hexagonal LuAuO2 [P6_3/mmc] was studied in optB88-vdW+U, where its volume equals 15.9 Å³ per atom.

Within DFT-HSE06, tetragonal MgAg2SiS4 [I-42m] (at 1 gigapascals) is found to have a volume of 21.4 Å³ per atom.

Within r2SCAN+D4+SOC, tetragonal CsRbCd2P2 [P4mm] ((001) biaxial strain, ε = +1.6%) is found to have a volume of 29.0 Å³ per atom.

Within DFT-HSE06, hexagonal KIF2 [P6_3/mmc] ((10-10) biaxial strain, ε = +3%) is found to have a volume of 27.6 Å³ per atom.

monoclinic LiHSe [Cc] was studied in DFT-PBEsol, where its volume equals 17.5 Å³ per atom.

In the lab, unstrained PdTe2 (P-3m1) shows a volume of 23.90 Å³/atom (113 K, diffraction). Within TM, trigonal PdTe2 [P-3m1] (ε_[0001] = -0.75%, uniaxial) is found to have a volume of 23.9 Å³ per atom.

Within PET-OMat-S (machine-learned potential), Ta3NbW2Cu2 [Pmm2] is found to have a volume of 16.2 Å³ per atom.

trigonal SnPt2Se6 [P-3m1] ((0001) biaxial strain, ε = +1.5%) was studied in rVV10, where its volume equals 23.6 Å³ per atom.

Within DFT-r2SCAN, cubic ordered Mg0.75Hg0.25Te [P-43m] (at 2 gigapascals) is found to have a volume of 32.6 Å³ per atom.

As measured, HgS (F-43m) has a volume of 25.05 Å³/atom (diffraction). Within WC, β-HgS is found to have a volume of 25.7 Å³ per atom.

Measurements on unstrained AgIn2 (I4/mcm) find a volume of 22.17 Å³/atom (diffraction). Within DFT-r2SCAN, phi-AgIn2 [I4/mcm] ((110) biaxial strain, ε = -3%) is found to have a volume of 22.0 Å³ per atom.

orthorhombic NbCuNi6 [Cmmm] (at 4 gigapascals) was studied in DFT-PBEsol, where its volume equals 11.1 Å³ per atom.

trigonal InAlWO6 [P-31c] ((0001) biaxial strain, ε = +1%) was studied in DFT-PBEsol, where its volume equals 11.1 Å³ per atom.

Within DFT-HSE06, orthorhombic CoNi3Cu2Sn2 [Fmmm] (at 6 gigapascals) is found to have a volume of 12.5 Å³ per atom.

tetragonal NaCu2PSe4 [I-42m] was studied in r2SCAN+D4+SOC, where its volume equals 22.0 Å³ per atom.

orthorhombic Sr2ZnSbBi [Cmc2_1] was studied in PBE0, where its volume equals 33.1 Å³ per atom.

In experiments on GaN (P63mc) at ambient pressure, the volume is 11.52 Å³/atom (diffraction). zinc-blende GaN (at 6 gigapascals) was studied in Tersoff (force field), where its volume equals 11.1 Å³ per atom.

Within MS1, tetragonal CuGa3P2Se2 [P-4m2] is found to have a volume of 21.2 Å³ per atom.

Within rVV10, trigonal HfSn3S3Se5 [P3m1] is found to have a volume of 25.5 Å³ per atom.

orthorhombic Ni2Al [Cmc2_1] was studied in DFT (LDA), where its volume equals 11.3 Å³ per atom.

Within vdW-DF-cx, InBiO4 [Cmcm] is found to have a volume of 15.2 Å³ per atom.

hexagonal YPdP [P6_3/mmc] was studied in DFT-r2SCAN, where its volume equals 18.8 Å³ per atom.

Within mBEEF, tetragonal Al4Pb [I4/m] is found to have a volume of 19.3 Å³ per atom.

orthorhombic Cs2Rb2AuI3 [Cmmm] was studied in PET-MAD-S 1.6+D3(BJ) (machine-learned potential), where its volume equals 50.3 Å³ per atom.